Simulation summary

[an optimally tuned hybrid (PBE-based, with a spin-orbit correction)] K2 Sn1 Te5 (I4/mcm, No. 140): calculated band gap indirectness (E_dir − Eg) from the optimally tuned hybrid = 0.04 eV
[r2SCAN] LiHf27Zr26N54 (P-1): calculated density = 10.36 g cm⁻³, energy relative to competing phases = 44 meV per atom, atomization energy per atom = 7.28 eV per atom, N(EF) = 0.30 per eV per atom
[r²SCANh] O8 Se8 Sn1 Zr7 (R3, No. 146): heat of formation = -2.43 eV per atom
[r²SCAN+rVV10] Sc5Ga3 (Pbam), no spin: heat of formation = -0.56 eV per atom; vs measured: Sc5Ga3 (P63/mcm): formation enthalpy = -475.2 kJ/mol, or -0.6156 eV/atom (powder, 298 K, direct synthesis calorimetry)
[r2SCAN] Al2 Ca1 O16 Si6 (P1, No. 1), (100) surface plane (remark: may be polar): surface energy γ = 1.54 J m-2
[r²SCAN+rVV10] NiIn31Sn16Se16 (P2): shear modulus of elasticity = 17 GPa, Young's modulus E = 45 GPa
[r²SCAN+U] Bi1 Mn1 O5 V1 (P-1, No. 2), neutral Mn vacancy defect, Mn-rich limit: energy of formation = 4.51 eV
[r²SCAN+U, at the ground state's structure] N4 O3 Si3 Y2 (P-421m, No. 113): estimated depth of the Ce³⁺ 5d level below the conduction band edge = 0.49 eV
[r2SCAN] F5 Mg1 Sb1 (P21/c, No. 14), (011) surface plane: surface energy γ = 0.42 J m-2
[HSEsol] Cu2 Mg1 Se4 Si1 (Pmn21, No. 31): calculated smallest direct band-gap energy Eg,dir = 2.14 eV, calculated density = 4.76 g cm⁻³, energy relative to competing phases = -10 meV per atom; vs measured: density = 4.676 g/cm³ (orthorhombic, single crystal, calculated from X-ray cell)
[r2SCAN] rutile HfO2 (P42/mnm, No. 136), (110) surface plane: surface energy γ = 1.26 J m-2
[r²SCAN+U] Mg1 O3 V1 (P-1, No. 2), (112) surface plane, on: anion: H adsorption energy at an anion site = -0.36 eV
[r²SCAN+rVV10] N1 Y2 (R-3m, No. 166): total magnetic moment per atom = 0.00 μ_B/atom
[HSE06] La3 O6 Y1 (Ia-3, No. 206): calculated smallest direct band-gap energy Eg,dir = 4.80 eV, calculated density = 5.75 g cm⁻³, energy relative to competing phases = 21 meV per atom
[r2SCAN] N1 Sc1 Zr1 (P-6m2, No. 187): volume = 15.9 Å^3/atom
[RPBE] B2 CoAl (Pm-3m, No. 221), (110) surface plane: oxygen adsorption energy calculated with the RPBE functional = -0.392 eV